DFT results

Er₂Mn₂O₇ pyrochlore was studied in r2SCAN+U, where its bulk modulus equals 215 GPa.
Within r2SCAN+rVV10, molybdenum trisulfide (P1̄) is found to have a density of 3.85 g/cm³, an energy above competing phases of 9 meV/atom and a cohesive energy of 4.54 eV/atom.
Within DFT (r2SCAN), Ca₂Mg₄NiSe₇ (R3̄m) is found to have a shear modulus of 42 GPa and a Young's modulus of 104 GPa.
NASICON-type vanadium(III) sulfate was studied in r2SCAN+U, where its magnetic moment equals 0.24 μB/atom.
YVS3 (C2/m) was studied in r2SCAN+rVV10, where its density equals 3.71 g/cm³ and its cohesive energy equals 5.43 eV/atom.
Within HSE06+D3, cyclododecasulfur (sulfur) is found to have a volume of 24.9 Å³/atom. Experimentally, S (Pnnm) has a volume of 26.05 Å³/atom (diffraction).
Within GW (G₀W₀@r2SCAN), Tl(NO3)3 (R-3c) (start: r²SCAN) is found to have a theoretical band gap of 4.05 eV.
AlScSe₅Zr (Pm) was studied in r2SCAN+rVV10, where its theoretical least direct gap equals 0.62 eV.
Within DFT (PBEsol), gallium tantalate (I4₁/a) is found to have a theoretical band gap of 3.29 eV. In the lab, GaTaO4 (P2/c) shows a band gap of 4.61 eV (powder, diffuse reflectance).
InLaSe₃ (P4mm) was studied in r2SCAN+rVV10, where its volume equals 25.8 Å³/atom.
Within DFT (r2SCAN), IrLa₂MnN₄ (P4/mmm) is found to have a lead of parallel spins over the best other order of -210.8 meV per magnetic atom.
Ir₂O₇Si (P1) was studied in r2SCAN+rVV10 (remark: the magnetic order is undecided), where its magnetic moment equals 0.00 μB/atom.